Simulation summary

formula & space group & case & measured & functional & remark & result \\
\hline
C4O2Se4 & P2_1/c, no. 14 & biaxially strained by +0.75% in the (010) plane & - & HSE06+D3 & - & lattice constant a 4.226 Å; lattice constant b 12.15 Å; lattice constant c 8.085 Å; density 3.184 g/cm³; mean distance to the nearest neighbour 1.500 Å; shortest distance from O to its first shell of neighbours 1.201 Å \\
NbMoWReSe8 & Pmm2, no. 25 & - & - & rVV10 & - & density of states within about 0.4 eV of the Fermi level 0.476 states/eV per atom \\
Y3AgCd2 & P-3m1, no. 164 & - & - & MACE-MPA-0 (machine-learned potential) & - & elastic constant C44 23.97 GPa; Poisson's ratio (Hill average) 0.290; longitudinal speed of sound in a polycrystal 3.805 km/s; transverse speed of sound in a polycrystal 2.069 km/s; elastic Debye temperature 232.7 K \\
Mn5FeCo4 & P4/mmm, no. 123 & - & - & MEAM (force field) & - & volume 11.5 Å³/atom \\
CaLa2Se3 & P-3m1, no. 164 & - & - & BLYP & - & density of states within about 0.2 eV of the Fermi level 0.509 states/eV per atom \\
NaSrLaBr6 & P3 & - & - & r2SCAN & - & calculated smallest direct gap 3.673 eV \\
MgZr2Mo & P4/mmm, no. 123 & - & - & r2SCAN & - & formation energy -0.02 eV/atom \\
MgAg2SnS4 & P-42m, no. 111 & - & - & r2SCAN & - & electron effective mass 0.20 m_e \\
ScZr5Co6 & Immm, no. 71 & FM ordering & - & r2SCAN & doubtful: it includes the strain energy of another functional's geometry & formation energy -0.34 eV/atom \\
VPd6Au2 & C2/m, no. 12 & - & - & HSE12s & - & calculated band gap 0.00 eV \\
ordered Cd0.75Hg0.25S & Amm2, no. 38 & biaxially strained by +0.75% in the (010) plane & - & PET-OMAD-S (machine-learned potential) & - & volume 26.3 Å³/atom \\
C16H16N2S4 & P-1 & at 4 GPa & - & MN15-L & - & calculated band gap 2.02 eV \\
HfTa2CrC4 & C2/m, no. 12 & - & - & r2SCAN & - & magnetic moment 0.30 μB/atom \\
Ca3Fe2O5Br2 & I4/mmm & -3% biaxial strain in the (001) plane & - & rev-vdW-DF2 & - & volume 14.9 Å³/atom \\
EuHCl & P4/nmm, no. 129 & ε_[110] = +0.5%, uniaxial & - & MVS & - & magnetic moment 2.33 μB/atom \\
CoPt3 & C2/m, no. 12 & magnetic configuration: parallel & CoPt3 (Pm-3m): ordered moment 1.64 μB (for Co, polarized neutron diffraction) & r2SCAN & - & density of states within about 0.4 eV of the Fermi level 0.908 states/eV per atom; spin polarisation near the Fermi level -34.04 %; largest spin moment on one atom 2.238 μB \\
MnTe5 & Cmmm, no. 65 & - & - & r2SCAN & not the ground state & density of states within about 0.2 eV of the Fermi level 0.227 states/eV per atom; spin polarisation near the Fermi level 41.75 %; largest spin moment on one atom 4.262 μB \\
AgPS & Pnma, no. 62 & - & - & PET-OMat-S (machine-learned potential) & - & bulk modulus 52 GPa \\
TiPt3S4Se4 & P3m1, no. 156 & under 1 GPa pressure & - & LDA & - & density of states within about 0.4 eV of the Fermi level 0.306 states/eV per atom \\
SrAg6As2 & P4/mmm, no. 123 & under 3 GPa pressure & - & TPSS & - & density of states within about 0.2 eV of the Fermi level 0.342 states/eV per atom \\
Y2Ni4InSi3 & P-4m2 & - & - & PBEsol & - & formation energy -0.75 eV/atom \\
GaS & P63/mmc & started as NiAs type & - & MVS & doubtful & density of states within about 0.2 eV of the Fermi level 0.289 states/eV per atom \\
Li2TlGaSe4 & I-42m, no. 121 & +3% shear, axes [001] and [110] & - & r2SCAN & - & electron effective mass 0.16 m_e \\
NbMo2Se4Te2 & P-6m2, no. 187 & - & - & r2SCAN+D3(BJ) & doubtful & density of states within about 0.2 eV of the Fermi level 0.252 states/eV per atom; largest spin moment on one atom 0.382 μB \\
In3AuSb4 & P4/mmm, no. 123 & - & - & HSE06 & doubtful: it includes the strain energy of another functional's geometry & formation energy 0.00 eV/atom \\
GeH4 & I-43m, no. 217 & - & - & PET-OMAD-S+D3(BJ) (machine-learned potential) & - & volume 12.6 Å³/atom \\
MnNi2As & P4/mmm & - & - & SOGGA11 & - & magnetic moment 0.00 μB/atom \\
CdZrSi2O7 & C2 & -4.5% uniaxial strain along [100] & - & PBEsol & - & volume 12.2 Å³/atom \\
ordered Mg0.5Zn0.5O & I-42d, no. 122 & biaxially strained by +1.5% in the (001) plane & - & LDA & - & electron effective mass 0.27 m_e \\
MnPt3Ni4 & P4/mmm & +1% biaxial strain in the (001) plane & - & LDA & not the ground state & density of states within about 0.2 eV of the Fermi level 1.634 states/eV per atom; spin polarisation near the Fermi level -5.66 %; largest spin moment on one atom 2.724 μB \\
C4H12Br4FeAs & F-43m & at 1 GPa & - & LDA & - & largest spin moment on one atom 3.534 μB; hole mass (harmonic mean over directions) 1.058 m_e \\
Sr2AlNbO6 & Fm-3m & - & - & BEEF-vdW & - & volume 12.2 Å³/atom \\